DFT results

Cu3AgAl3 intermetallic (space group P1, no. 1) by EAM (force field) => aggregate shear-wave velocity VS 2.374 km/s, elastic-constant Debye temperature TD 323.2 K
LiCdPSe4 (space group I-4), (100) surface, 15.4 Å film by HISS+SOC => theoretical smallest valence-to-conduction band gap at the same k-point 3.350 eV
Au3InBiSb (space group Amm2) by rSCAN (remark: doubtful: it includes the strain energy of another functional's geometry) => heat of formation -0.09 eV per atom
CuAl5 intermetallic (space group P4/mmm, no. 123), (101) face, 5.4 Å thick by HISS => theoretical energy band gap 0.00 eV
YbFe2Ge2 (ytterbium iron germanide) (space group I4/mmm, no. 139), (100) face, 7.7 Å thick by PBEsol => total magnetic moment per atom 0.57 Bohr magnetons per atom
In8N3As5 (space group I-4m2, no. 119), silicon replacing arsenic (site 1 of 2), 1/10 substitution by PBEsol => substitution energy 1.21 eV
Mg3RhAg2 intermetallic, (101)-cut slab, ca. 9 Å thick, in the ordered crystal's own setting by PBEsol+DMFT => highest long-lived on-site d-electron moment in the paramagnetic (PM) phase 0.034 μB, max. instantaneous d moment 0.934 μB, quasiparticle mass renormalisation 1.035
ZrNiSi (space group Pnma) by r2SCAN => cell length a 6.467 Å, b-axis length 3.799 Å, lattice parameter c 7.252 Å [expt.: a = 6.47, b = 3.815, c = 7.263 Å (quoted from experiment, on the paper's own axes)]
RuCoCu intermetallic, (10-10)-cut slab, approx. thickness 9 Å, Ni instead of the outermost Cu by PBEsol => total magnetic moment per atom 0.56 Bohr magnetons per atom
Ti2VS3 (titanium vanadium sulfide) (space group P6_322, no. 182) by PBEsol => heat of formation -1.41 eV per atom
Ca3Ag3As2Sb (space group P-62m, no. 189), (10-10) face, 12.5 Å thick by r2SCAN+rVV10 => specific surface energy 1.13 J/m^2
LaCuOTe (space group P4/nmm), neutral Te vacancy, 32-atom cell, from the pure elements by PBEsol => defect formation enthalpy ΔHf 2.33 eV